Calculated properties

According to DFT (LDA), BaMg₂Bi₂ (P3̄m1, no. 164) has a volume of 32.5 Å³/atom. In the lab, it shows a volume of 33.63 Å³/atom (diffraction).
According to DFT-r2SCAN, B₂NAs (P3̄m1, no. 164) has a density of states within about 0.2 eV of the Fermi level of 0.093 states/eV per atom.
At the DFT-PBEsol level, Cs2SnI6 (Fm-3m) (-1% biaxial strain in the (001) plane) shows a density of 4.968 g/cm³, a mean distance to the nearest neighbour of 3.132 Å, a shortest distance from Cs to its first shell of neighbours of 4.045 Å, a longest distance from Cs to its first shell of neighbours of 4.092 Å and a strain normal to the (001) plane of 1.296 %.
According to PET-OMat-S+D3(BJ) (machine-learned potential), 1T-hafnium(IV) selenide (P3̄m1, no. 164) (uniaxial strain ε = -1% along [112̄0]) (remark: without LO-TO splitting) has a highest zone-center phonon of 222 cm-1.
According to DFT-r2SCAN, L11 CuPt has a density of states within about 0.2 eV of the Fermi level of 0.387 states/eV per atom and a mean Fermi velocity of 8.027 10⁵ m/s.
According to GFN1-xTB (tight binding), ordered Sn₀.₀₆₂₅Ge₀.₀₆₂₅Si₀.₈₇₅ (P4̄m2, no. 115) has a lowest optical phonon at the zone centre (negative if imaginary) of 70.42 cm⁻¹.
According to PBE+D4, Cu2GaAl2 (P3m1) (at 8 GPa) has a volume of 13.6 Å³/atom.
At the AM05 level, AlCu (P6̄m2, no. 187) shows a density of states within about 0.2 eV of the Fermi level of 0.240 states/eV per atom and a mean Fermi velocity of 8.258 10⁵ m/s.
According to DFT-r2SCAN, In₅GaN₆ (P3m1, no. 156) has a lattice constant a of 3.491 Å, a lattice constant c of 16.99 Å, a density of 6.741 g/cm³ and a mean distance to the nearest neighbour of 2.105 Å.
At the DFT-PBE level, SbPbS₂ (P6₃/mmc, no. 194) shows a density of states within about 0.2 eV of the Fermi level of 0.308 states/eV per atom.
According to DFT-PBE, ordered Hf₁.₅Zr₁.₅N₂O₃ (Cm, no. 8) (uniaxial strain ε = +3% along [010]) has a volume of 14.4 Å³/atom.
At the rev-vdW-DF2 level, MoSSe (P-6m2) (+2% uniaxial strain along [11-20]) shows an electron effective mass of 0.63 m_e.